Calculated properties

PET-OMat-S (machine-learned potential) gives PbZnSeTe (space group P2/m) (remark: without LO-TO splitting) a highest-frequency Γ mode without LO–TO splitting of 169 cm^-1.
PET-OMat-S (machine-learned potential) gives tetragonal KBe₄As₃ (potassium beryllium arsenide) (space group P4/mmm, #123) (remark: without LO-TO splitting) a highest-frequency Γ mode without LO–TO splitting of 534 cm^-1.
HSE06+D3(BJ) predicts that C10H4Cl5NO2S (space group P-1) (-3% uniaxial strain along [001]) (remark: without LO-TO splitting) has a highest-frequency Γ mode without LO–TO splitting of 3234 cm^-1.
PET-OMat-S (machine-learned potential) predicts that rhombohedral Cd₄SnSe₅ (cadmium tin selenide) (space group R3̄m, #166) (remark: without LO-TO splitting) has a highest-frequency Γ mode without LO–TO splitting of 157 cm^-1.
SevenNet-l3i5+D3(BJ) (machine-learned potential) gives p-chloranil (C₆Cl₄O₂) (remark: without LO-TO splitting) a highest-frequency Γ mode without LO–TO splitting of 1721 cm^-1. Measurements on C6Cl4O2 (P21/c) find a highest zone-centre phonon of 1690 cm⁻¹ (powder, FTIR absorption).
DFT-PBEsol predicts that tetragonal Y₂Sb (yttrium antimonide) (space group P4/nmm, #129) (remark: without LO-TO splitting) has a highest-frequency Γ mode without LO–TO splitting of 184 cm^-1.
DFT-PBEsol predicts that BaRu2BiP (space group I4mm) (remark: without LO-TO splitting) has a highest-frequency Γ mode without LO–TO splitting of 371 cm^-1.
PET-MAD-S 1.6 (machine-learned potential) gives PbInAlF6 (space group P312) (remark: without LO-TO splitting) a highest-frequency Γ mode without LO–TO splitting of 545 cm^-1.
r²SCAN+D3(BJ) gives triclinic C₁₄H₁₄N₄O₄ (space group P1̄, #2) (at 2 GPa) (remark: without LO-TO splitting) a highest-frequency Γ mode without LO–TO splitting of 3242 cm^-1.
DFT-HSE06 predicts that Ba5Cd (space group C2/m) (remark: without LO-TO splitting) has a highest-frequency Γ mode without LO–TO splitting of 88 cm^-1.
PET-OMAD-S (machine-learned potential) gives orthorhombic Sc₂SbSe (space group Pmmn, #59) (remark: without LO-TO splitting) a highest-frequency Γ mode without LO–TO splitting of 280 cm^-1.
SevenNet-l3i5 (machine-learned potential) gives EuCuSH (space group P4/nmm) (remark: without LO-TO splitting) a highest-frequency Γ mode without LO–TO splitting of 957 cm^-1.
SevenNet-0+D3(BJ) (machine-learned potential) gives tetragonal Sr₂LaO₃F (space group P4/nmm, #129) (remark: without LO-TO splitting) a highest-frequency Γ mode without LO–TO splitting of 552 cm^-1.
PET-MAD-S 1.6 (machine-learned potential) predicts that monoclinic K₂TlInSb₂ (potassium thallium indium antimonide) (space group Cm, #8) (remark: without LO-TO splitting) has a highest-frequency Γ mode without LO–TO splitting of 151 cm^-1.
SevenNet-l3i5+D3(BJ) (machine-learned potential) predicts that tetragonal LiO₂F (space group P4₂/ncm, #138) (remark: without LO-TO splitting) has a highest-frequency Γ mode without LO–TO splitting of 701 cm^-1.
LDA+U gives hexagonal RbCoO₂ (rubidium cobalt oxide) (space group P6₃/mmc, #194) (remark: without LO-TO splitting) a highest-frequency Γ mode without LO–TO splitting of 618 cm^-1.
DFT-PBEsol gives rhombohedral RbRhSe₂ (rubidium rhodium selenide) (space group R3̄m, #166) (remark: without LO-TO splitting) a highest-frequency Γ mode without LO–TO splitting of 235 cm^-1.
PET-MAD-S 1.6+D3(BJ) (machine-learned potential) predicts that XeF4 (space group I4/m) (remark: without LO-TO splitting) has a highest-frequency Γ mode without LO–TO splitting of 532 cm^-1.
DFT-r2SCAN predicts that Mn3Ru4Zn (space group R-3m) (remark: doubtful; without LO-TO splitting) has a highest-frequency Γ mode without LO–TO splitting of 250 cm^-1.
MACE-MPA-0 (machine-learned potential) predicts that cubic W-Mn-Fe-Al compound WMnFeAl (space group F4̄3m, #216) (remark: without LO-TO splitting) has a highest-frequency Γ mode without LO–TO splitting of 342 cm^-1.
DFT-PBEsol gives tetragonal Zr-Ti-Pd compound ZrTiPd₂ (space group P4/mmm, #123) (remark: without LO-TO splitting) a highest-frequency Γ mode without LO–TO splitting of 246 cm^-1.
SevenNet-l3i5 (machine-learned potential) gives Mg2NiO3 (space group P-3m1) (remark: without LO-TO splitting) a highest-frequency Γ mode without LO–TO splitting of 560 cm^-1.
DFT (LDA) gives cubic Mg-Nb-Cu compound MgNbCu₂ (space group Fm3̄m, #225) (remark: without LO-TO splitting) a highest-frequency Γ mode without LO–TO splitting of 325 cm^-1.
DFT-PBEsol gives FeBiO4 (space group I41/a) (remark: without LO-TO splitting) a highest-frequency Γ mode without LO–TO splitting of 645 cm^-1.
DFT-PBEsol predicts that beta-cristobalite-type GeO₂ (space group I4̄2d, #122) (remark: without LO-TO splitting) has a highest-frequency Γ mode without LO–TO splitting of 895 cm^-1. As measured, GeO2 (rutile-type, P42/mnm) has a highest zone-centre phonon of 873 cm⁻¹ (300 K, micro-Raman spectroscopy).
GFN1-xTB (tight binding) gives trigonal GaAl₂P₃ (gallium aluminum phosphide) (space group P3m1, #156) (+1.6% uniaxial strain along [0001], other dimensions held) (remark: without LO-TO splitting) a highest-frequency Γ mode without LO–TO splitting of 374 cm^-1.
PET-OMat-S (machine-learned potential) gives CoNiGe2Si2 (space group R3m) (remark: without LO-TO splitting) a highest-frequency Γ mode without LO–TO splitting of 344 cm^-1.
SOGGA predicts that cubic La₃RuSi (lanthanum ruthenium silicide) (space group Pm3̄m, #221) (remark: without LO-TO splitting) has a highest-frequency Γ mode without LO–TO splitting of 148 cm^-1.
PET-OMAD-S (machine-learned potential) predicts that hexagonal ZrSiC₂ (space group P6₃mc, #186) (remark: without LO-TO splitting) has a highest-frequency Γ mode without LO–TO splitting of 815 cm^-1.
DFT-HSE06 gives La6GdSe8 (space group Fm-3m) (remark: without LO-TO splitting) a highest-frequency Γ mode without LO–TO splitting of 185 cm^-1.
DFT-PBEsol gives orthorhombic La-Pt-Cu-Al compound La₂PtCuAl₄ (space group Amm2, #38) (remark: without LO-TO splitting) a highest-frequency Γ mode without LO–TO splitting of 361 cm^-1.
MACE-MPA-0 (machine-learned potential) gives La2SbTe (space group Imma) (remark: without LO-TO splitting) a highest-frequency Γ mode without LO–TO splitting of 134 cm^-1.